Simulation summary

r²SCAN run on BeLiP [P63/mmc, no. 194] finished: computed smallest direct gap = 2.429 eV
vdW-DF2 run on ordered In0.5Al0.5Cl3 [C2, no. 5] finished: volume = 26 Å³/atom
MACE-MPA-0+D3(BJ) (machine-learned potential) run on HfCu2Cs2Se4 [C2, no. 5] finished: shear modulus (Hill average) = 13.66 GPa, Young's modulus (Hill average) = 34.78 GPa, highest zone-centre vibration of the computed cell = 255.3 cm⁻¹, energy relative to the C222 order with 100% unlike pairs = 101.7 meV/atom, Poisson's ratio (Hill average) = 0.273, longitudinal speed of sound in a polycrystal = 2.744 km/s
HSE06 run on Sn2CaTe3 [P-3m1, no. 164], +2% biaxial strain in the (0001) plane finished: computed smallest direct gap = 0.950 eV, hole mass (harmonic mean over directions) = 0.161 m_e, energy relative to the unstrained cell = 4.960 meV/atom, mean in-plane stress, positive in tension = 1.236 GPa
QSGW run on urea (CH4N2O) finished: computed smallest direct gap = 8.978 eV; vs lab value: optical gap 6.18 eV (optical data)
PBEsol run on IrRbPO6 [P312, no. 149] (remark: doubtful) finished: formation energy = -1.5 eV/atom
r²SCAN run on CuNiPdY3Si3 [P-6, no. 174], -2.4% biaxial strain in the (0001) plane finished: strain normal to the (0001) plane = 2.320 %
B3LYP run on tetragonal WO3 [P4/ncc, no. 130], +3.6% uniaxial strain along [100], other dimensions held finished: computed band gap = 2.0 eV; vs lab value: unstrained WO3 (P21/c): band gap 2.7 eV